{"compound": "Fe2Se3O12", "space_group": "P21/c", "method": "hybrid DFT (HSE06)", "remark": "not the ground state", "formation energy from the elements [eV per atom]": -0.92}
{"compound": "B7N2P5", "space_group": "I-4m2", "method": "hybrid DFT (HSE06)", "optical absorption threshold at 10 per micron [eV]": 4.411, "589 nm reflectivity [%]": 23.68, "real part of the complex refractive index at 589 nm": 2.895, "real part of the complex refractive index at 193 nm": 3.962, "imaginary part of the refractive index at 193 nm": 1.139}
{"compound": "RbUF6", "space_group": "R-3", "method": "DFT (PBEsol)", "VRH shear modulus G [GPa]": 6.51, "Young's modulus (Voigt–Reuss–Hill average) [GPa]": 16.27, "C11 [GPa]": 26.70, "C12 [GPa]": 8.71, "C13 [GPa]": 2.72, "C33 [GPa]": 18.87}
{"compound": "Se2S", "space_group": "P21", "method": "DFT (LDA)", "theoretical lowest direct band-gap energy E_dir [eV]": 1.278}
{"compound": "Ti4GaSn", "space_group": "P-6m2", "system": "-0.5% (0001) biaxial strain", "method": "DFT (r2SCAN)", "(0001) out-of-plane strain [%]": 0.221}
{"compound": "ZrSn3S7Te", "space_group": "P3m1", "method": "optB88-vdW", "density of electronic states g(E) within roughly 0.4 eV on either side of the Fermi level [states/eV per atom]": 0.195}
{"compound": "scheelite-type YVO4", "space_group": "I41/a", "system": "-1.2% biaxial strain in the (100) plane", "method": "RS-DDH", "theoretical lowest direct band-gap energy E_dir [eV]": 4.778, "measured": "unstrained YVO4 (I41/amd): band gap 3.8 eV"}
{"compound": "Ag5Al6", "space_group": "Immm", "system": "P = 6 GPa", "method": "PET-OMat-S (machine-learned potential)", "remark": "doubtful: it relaxed to a cell whose proportions differ from the given one's by over 8%", "mean atomic volume [Å3/atom]": 16.3}
{"compound": "Co2NiIn2", "space_group": "R3m", "method": "hybrid DFT (HSE06)", "theoretical E_gap [eV]": 0.00}
{"compound": "CdZn5S6", "space_group": "R3", "method": "hybrid DFT (HSE06)", "theoretical E_gap [eV]": 3.10}
{"compound": "BaSrMgH6", "space_group": "P3m1", "method": "LAK", "mean atomic volume [Å3/atom]": 13.4}
{"compound": "C7H5IO2", "space_group": "P21", "system": "P = 1.5 GPa", "method": "HSE06+D3(BJ)", "theoretical lowest direct band-gap energy E_dir [eV]": 2.939}
{"compound": "Y2Mn3CoSi4", "space_group": "P-4m2", "method": "DFT (r2SCAN)", "magnetic moment [Bohr magnetons per atom]": 0.71}
{"compound": "SnS", "space_group": "Pmn21", "method": "rev-vdW-DF2", "mean atomic volume [Å3/atom]": 24.5, "measured": "SnS (Pnma): volume 24.54 Å³/atom (diffraction)"}
{"compound": "Ti2PtAl3", "space_group": "Cmmm", "method": "DFT (r2SCAN)", "density of electronic states g(E) within roughly 0.2 eV on either side of the Fermi level [states/eV per atom]": 0.613}
{"compound": "ScPtAuCu", "space_group": "Pmmm", "system": "+2.25% biaxial strain in the (001) plane", "method": "DFT (r2SCAN)", "unit-cell edge length b [Å]": 4.039, "volumetric mass density [g/cm³]": 12.86, "mean NN distance [Å]": 2.829, "shortest center-to-vertex distance in the Cu coordination polyhedron [Å]": 2.829, "largest Cu–ligand distance in the first coordination shell [Å]": 2.848, "(001) out-of-plane strain [%]": -3.175}
{"compound": "Zr2FeRh", "space_group": "Fm-3m", "method": "MACE-MPA-0 (machine-learned potential)", "compression modulus [GPa]": 146}
{"compound": "C3H5N9", "space_group": "P-1", "method": "rVV10", "me* [m_0]": 2.43}
{"compound": "RePd6Au2", "space_group": "C2/m", "system": "+1% (010) biaxial strain", "method": "TPSS", "density of electronic states g(E) within roughly 0.2 eV on either side of the Fermi level [states/eV per atom]": 1.179}
{"compound": "Na2MnSnSe4", "space_group": "I-4", "system": "+2.4% axial strain in the [001] direction", "method": "hybrid DFT (HSE06)", "magnetic moment [Bohr magnetons per atom]": 0.00}
{"compound": "V3S2Te4", "space_group": "P3m1", "system": "antiferromagnetic order between adjacent (11-20) planes", "method": "rev-vdW-DF2", "mean atomic volume [Å3/atom]": 22.3}
{"compound": "LiCrTe2", "space_group": "P-3m1", "method": "DFT (LDA)", "magnetic moment [Bohr magnetons per atom]": 0.75}
{"compound": "Nb4O5", "space_group": "P42/nmc", "method": "MGGAC", "density of electronic states g(E) within roughly 0.4 eV on either side of the Fermi level [states/eV per atom]": 0.275}
{"compound": "β-Y2Si2O7", "space_group": "C2/m", "system": "P = 3 GPa", "method": "DFT (r2SCAN)", "mean atomic volume [Å3/atom]": 12.8, "measured": "Y2Si2O7 (C2/m) at ambient pressure: volume 12.91 Å³/atom (100 K, diffraction)"}
{"compound": "Ni4Zn3", "space_group": "I4/mmm", "method": "DFT (r2SCAN)", "min. optical phonon freq. at Γ (imag. as negative) [cm⁻¹]": 71.92}
{"compound": "D022 VPt3", "method": "r2SCAN+rVV10", "magnetic moment [Bohr magnetons per atom]": 0.26, "measured": "saturation moment per atom 0.025 μB (4.2 K, high-field magnetization to 150 kOe)"}
{"compound": "Ba2Mg4CoPt", "space_group": "Amm2", "system": "Amm2 order with 44% unlike pairs", "method": "DFT (r2SCAN)", "mean atomic volume [Å3/atom]": 27.4}
{"compound": "Zr2HfRh3", "space_group": "Immm", "method": "PET-OMat-S (machine-learned potential)", "formation energy from the elements [eV per atom]": -0.86}
{"compound": "alpha-Ta2C", "system": "shear strain of +2.25% between the [1-100] and [0001] directions", "method": "DFT (r2SCAN)", "589 nm reflectivity [%]": 51.52, "real part of the complex refractive index at 589 nm": 3.561, "imaginary part of the refractive index at 589 nm": 2.929, "real part of the complex refractive index at 193 nm": 2.114, "imaginary part of the refractive index at 193 nm": 2.198}
{"compound": "Ag2CuAl", "space_group": "P4/mmm", "method": "DFT (PBEsol)", "volumetric mass density [g/cm³]": 8.559, "mean NN distance [Å]": 2.745, "cell length a [Å]": 3.945, "lattice parameter c [Å]": 3.817, "⟨dNN⟩ (Ag site, 12-fold coordination) [Å]": 2.760}
{"compound": "SrPdS2O", "space_group": "Cmcm", "system": "on the lattice of SrNiS2O", "method": "rMS-RPBEl", "density of electronic states g(E) within roughly 0.2 eV on either side of the Fermi level [states/eV per atom]": 0.377}
{"compound": "CoPt2", "space_group": "I41/amd", "system": "no spin", "method": "DFT (PBEsol)", "remark": "doubtful: two programs disagree under PBEsol", "ΔE vs. the FM-initialized calculation [meV per Co atom]": 354.5}